Computed values

Calculations on Y<sub>5</sub>In<sub>2</sub>Ge<sub>2</sub> (space group Cmce) with r2SCAN yield a V/N of 27 Å^3/atom.

With r2SCAN, we obtain for tau-manganese aluminum (space group P4/mmm) a V/N of 14 Å^3/atom.

With r2SCAN, we obtain for SrYIn (space group I4/mmm) a V/N of 36 Å^3/atom.

With r2SCAN, we obtain for SrMg<sub>4</sub>Au (space group Pmma) a V/N of 26 Å^3/atom.

Calculations on NaVTe<sub>2</sub> (space group C2/m) with r2SCAN+rVV10 yield a V/N of 26 Å^3/atom.

With r2SCAN, we obtain for LaMg<sub>11</sub>Ni (space group C2/m) a V/N of 22 Å^3/atom.

With r2SCAN+rVV10, we obtain for KLiSrCl<sub>4</sub> (space group P2<sub>1</sub>/m) a V/N of 26 Å^3/atom.

Calculations on C<sub>9</sub>H<sub>9</sub>ClCuN<sub>5</sub> (space group P-1) with r2SCAN+rVV10 yield a V/N of 10 Å^3/atom.

With r2SCAN+U, we obtain for cubic K<sub>2</sub>Mn<sub>2</sub>(SO<sub>4</sub>)<sub>3</sub> a V/N of 14 Å^3/atom. As measured, it has a volume of 13.59 Å³/atom (diffraction).

Calculations on La<sub>8</sub>RhGa<sub>2</sub> (space group C2/m) with r2SCAN yield a V/N of 30 Å^3/atom.

With r2SCAN+rVV10, we obtain for Ba<sub>2</sub>BeNpS<sub>5</sub> (space group Cmc2<sub>1</sub>) a V/N of 25 Å^3/atom.

Calculations on Ca<sub>2</sub>Ni<sub>2</sub>In (space group C2/c) with r2SCAN yield a V/N of 21 Å^3/atom.

With r2SCAN, we obtain for Rb<sub>2</sub>Hg(SeO<sub>3</sub>)<sub>2</sub> (space group R-3m) a V/N of 18 Å^3/atom.

Calculations on LaPd<sub>4</sub>Ag (space group F-43m) with r2SCAN yield a V/N of 18 Å^3/atom.

Calculations on MgAu<sub>2</sub>Al (space group P4/mmm) with r2SCAN yield a V/N of 17 Å^3/atom.

With r2SCAN+U, we obtain for Li<sub>3</sub>FeSiO<sub>5</sub> (space group Pna2<sub>1</sub>) a V/N of 10 Å^3/atom.